DFT results

LuYIn4Ga2 (space group Pmm2)
functional: PBE
remark: doubtful: it includes the strain energy of another functional's geometry
formation energy from the elements: -0.39 eV atom⁻¹

Nb₃Ga (space group Pm3̄m, #221)
functional: PET-MAD-S 1.6 (machine-learned potential)
formation energy from the elements: -0.23 eV atom⁻¹

bismuth orthovanadate (space group P4/nbm, #125), under biaxial strain of -2% in the (001) plane
functional: WC
calculated lowest direct band-gap energy E_dir: 1.359 eV

Ti₂PtCu (space group P4/mmm, #123)
functional: PBEsol
average DOS within approximately ±0.2 eV of the Fermi level: 1.146 states/eV per atom
Fermi velocity averaged over the Fermi surface: 2.803 10⁵ m/s

Ba3BPO3 (space group P63/mmc), +1% biaxial strain in the (0001) plane
functional: PBEsol
volume per atom: 21.9 Å³ per atom
measured: unstrained Ba3BPO3 (P63/mmc): volume 22.13 Å³/atom (diffraction)

ordered Ga₀.₅Sc₀.₅N (space group P3m1, #156)
functional: PBEsol
ρ: 4.633 g/cc
mean NN distance: 1.984 Å
lattice constant a: 3.359 Å
c-axis lattice parameter: 5.236 Å
mean distance d_avg of the 4 nearest atoms from the Sc site: 2.060 Å

Os₆GeAs (space group R3̄m, #166)
functional: PBEsol
volume per atom: 14.5 Å³ per atom

HfNbTi2O8 (space group Pmmm)
functional: r2SCAN
formation energy from the elements: -3.31 eV atom⁻¹

indium monobismuthide (space group F4̄3m, #216)
functional: PET-OMat-S (machine-learned potential)
formation energy from the elements: 0.03 eV atom⁻¹

AlBP₂ (space group R3m, #160)
functional: r2SCAN
calculated band-gap energy: 0.86 eV

CoCu (space group R3̄m, #166)
functional: PBE
average DOS within approximately ±0.4 eV of the Fermi level: 0.955 states/eV per atom
near-EF spin polarization: -64.23 %
maximum local spin moment: 1.596 μ_B

WSiGeO₆ (space group P2, #3)
functional: LDA
formation energy from the elements: -2.16 eV atom⁻¹

HfZr3S8 (space group P-4m2)
functional: MACE-MPA-0 (machine-learned potential)
remark: without LO-TO splitting
highest-frequency Γ mode without LO–TO splitting: 329 cm⁻¹

AlBSb₂, nanosheet
functional: PBEsol
formation energy from the elements: 0.83 eV atom⁻¹

SrRuO3 (space group Imma), +1.5% shear strain between [010] and [100]
functional: PET-OMat-S (machine-learned potential)
strain energy: 0.104 meV atom⁻¹
shear stress component: 0.196 GPa

Hf2TiWO8 (space group Pmmm), +2.4% uniaxial strain along [100]
functional: PBEsol
largest O–ligand distance in the first coordination shell: 2.081 Å
mean lateral strain ε_lat: -0.776 %

Sb₂SeTe₂, nanosheet, +1.2% in-plane biaxial strain
functional: LDA
harmonic mean of the directional hole effective masses: 0.481 mₑ

Hf₃S₅Te, nanosheet
functional: PBE
lattice constant a: 6.412 Å
mean NN distance: 2.593 Å
thickness t measured between outermost atomic centres: 3.328 Å
shortest center-to-vertex distance in the S coordination polyhedron: 2.552 Å
largest S–ligand distance in the first coordination shell: 2.558 Å

GaAlO₃ (space group R32, #155), under biaxial strain of -2.4% in the (112̄0) plane
functional: PBEsol
strain energy: 15.61 meV atom⁻¹
avg. in-plane stress (+ = tension): -11.41 GPa

GeSe₂O₆ (space group P2₁/c, #14)
functional: PBE
mean distance d_avg of the 6 nearest atoms from the Ge site: 1.922 Å

RuCoNiAl₆ (space group P3m1, #156)
functional: r2SCAN
average DOS within approximately ±0.2 eV of the Fermi level: 0.495 states/eV per atom

La₂MnSiO₆ (space group P4/mmm, #123)
functional: SCAN
remark: doubtful: it includes the strain energy of another functional's geometry
formation energy from the elements: -3.09 eV atom⁻¹

PbGeTi₂O₆ (space group P4/mmm, #123), 5 GPa
functional: LDA
harmonic mean of the directional hole effective masses: 0.399 mₑ

Pb2GaSbO6 (space group P4/mmm), -2% biaxial strain in the (100) plane
functional: PBEsol
calculated lowest direct band-gap energy E_dir: 0.808 eV